DFT results

Compound & Symmetry & System & Method & Remark & Result & lab value \\
\hline
Hf$_2$RuNiBi$_2$ & I$\bar{4}$2d & - & HLE17 & - & calculated smallest direct gap 0.541 eV & - \\
Na2SnBrI3 & I4mm & - & GLLB-SC & - & calculated smallest direct gap 1.572 eV & - \\
Cd$_4$HgZnTe$_6$ & P3m1 & uniaxially strained by +3% along [0001] & PBEsol & doubtful: the gap is so narrow that the bands may be crossed or inverted & calculated smallest direct gap 0.143 eV & - \\
SrCu$_6$F$_8$ & R$\bar{3}$ & ε$_{biax}$ = +1.5% in the (0001) plane & HSE06 & - & calculated smallest direct gap 1.986 eV & - \\
PbTiO$_3$ & Amm2 & - & LDA & - & calculated smallest direct gap 2.370 eV & - \\
Na$_3$YCl$_6$ & R$\bar{3}$ & - & HSE06 & - & calculated smallest direct gap 6.975 eV & - \\
inverse spinel Mg$_2$TiO$_4$ & Imma & - & vdW-DF-cx & - & calculated smallest direct gap 2.754 eV & - \\
MgGeO$_3$ ilmenite & - & uniaxially strained by -0.5% along [1$\bar{1}$00] & PBEsol & - & calculated smallest direct gap 4.101 eV & unstrained MgGeO3 (Pbca): optical gap = 5.68 eV (polycrystal, 295 K, diffuse reflectance) \\
Sb$_2$Se$_2$Te & R3m & under +2.4% shear between [11$\bar{2}$0] and [0001] & HSE06+D3 & - & calculated smallest direct gap 0.652 eV; energy relative to the unstrained cell 0.615 meV/atom; shear stress 0.369 GPa & - \\
C8H9N3O2S2 & P-1 & - & DD-RSH-CAM & - & calculated smallest direct gap 5.105 eV & - \\
Na$_2$HfF$_6$ & P$\bar{3}$1m & - & DD-r²SCANH & - & calculated smallest direct gap 13.49 eV & - \\
BTe & Fmm2 & - & M08-HX & - & calculated smallest direct gap 5.341 eV & - \\